DFT results

At the r²SCAN+rVV10 level, Ag3 K1 Se2 (C2/m) shows a total magnetic moment per atom of 0.0 μ_B/atom.
According to DFT (r2SCAN), the (111) surface of YPb3 (Pm-3m) has a workfunction of 3.8 eV.
At the PBEsol+DMFT at 600 K, paramagnetic level, NaRh2O4 (Fd-3m) (double counting: following, kelvin: 600) shows a charge gap of the paramagnetic DMFT solution of 0.0 eV, a mass renormalisation factor within DMFT of 1.3, a DMFT electronic specific heat coefficient per formula unit of 32.5 mJ/(mol K²), a largest screened local moment along one axis from paramagnetic DMFT of 0.3 μB and a maximum instantaneous local moment along a single axis (DMFT) of 1.22 μB.
At the DFT (r2SCAN) level, Os1 Te1 Th1 (F-43m) shows a total magnetic moment per atom of 0.0 μ_B/atom.
According to r²SCAN+D4, chlorine(IV) oxide (ClO2) (P-1) has a mass per unit volume of 2.38 g cm⁻³ and a decomposition energy (negative if stable) of 202 meV per atom.
At the hybrid DFT (HSE06) level, Cu2 O4 W1 (P2/c) shows a calculated direct gap Eg^dir of 2.54 eV. In experiments on Cu2 O4 W1 (P1), the band gap is 1.97 eV (powder, diffuse reflectance).
According to DFT (r2SCAN), B6 Cr12 La1 (C2/m) has a formation enthalpy of 0.0 eV atom⁻¹.
At the DFT (r2SCAN) level, Cs2Rb2Sc3F13 (P4/mmm) shows a total magnetic moment per atom of 0.0 μ_B/atom.